Calculated properties

Compound & Symmetry & Method & Calculated E$_g$ [eV] & expt. \\
\hline
tetragonal Zn$_2$BaSi$_2$ & I4/mmm & PBEsol & 0.00 & - \\
tetragonal NbTl$_2$KTe$_4$ & I-42m & HSE06 & 1.80 & - \\
MgIn2 & P-3m1 & r2SCAN & 0.00 & - \\
tetradymite-type Sb2Te2Se & R-3m & HSE06 & 0.35 & band gap 0.34 eV (296 K, optical transmission) \\
orthorhombic CsI$_2$Br & Pnma & HSE06 & 2.82 & - \\
Rb7Au3W2O8 & P-3m1 & an optimally tuned hybrid with spin-orbit coupling & 2.75 & - \\
trigonal Cd$_2$CaP$_2$ & P-3m1 & HSE06 with spin-orbit coupling & 1.63 & band gap 1.58 eV (powder, photoluminescence) \\
tetragonal Pb$_2$CO$_3$Br$_2$ & P4/mbm & G0W0 with spin-orbit coupling & 3.95 & - \\
monoclinic NaSbP$_2$O$_8$ & C2/m & r2SCAN+rVV10 & 3.39 & - \\
cubic Li$_2$Sb & F-43m & r2SCAN & 0.00 & - \\
triclinic Rb$_2$U$_3$O$_{20}$I$_4$ & P-1 & HSE06 & 4.06 & - \\
rhombohedral In$_2$Cd$_3$Te$_6$ & R3 & r2SCAN & 1.12 & In2Cd3Te6 (phase not stated): optical gap 1.16 eV (single crystal, p-type) \\
monoclinic CuAlS$_2$O$_8$ & C2/m & r2SCAN & 3.24 & - \\
cubic InYK$_2$Cl$_6$ & Fm-3m & HSE06 & 3.50 & - \\
hexagonal Li$_2$O & P6$_3$/mmc & HSE06 & 7.21 & Li2O (Fm-3m): band gap 8.0 eV (single crystal) \\
monoclinic TiYO$_3$Cl & C2/m & PBEsol & 3.28 & - \\
tetragonal CdRb$_2$F$_4$ & I4/mmm & HSE06 & 5.91 & - \\
tetragonal ZnNaPS$_4$ & I-4 & HSE06 & 4.28 & - \\
rhombohedral ordered GeTe$_{0.5}$Se$_{0.5}$ & R3m & rev-vdW-DF2 & 0.53 & - \\
KWB3O8 & P1 & HSE06 & 4.90 & - \\
trigonal Sn$_2$Mg$_2$Th & P-3m1 & HSE06 & 0.00 & - \\
tetragonal K$_2$Cs$_6$O & I4/mmm & HSE06 & 0.00 & - \\
tetragonal BaNaP & P4/nmm & r2SCAN+rVV10 & 0.71 & - \\
rhombohedral AlAuSe$_2$ & R-3m & QSGW & 2.71 & - \\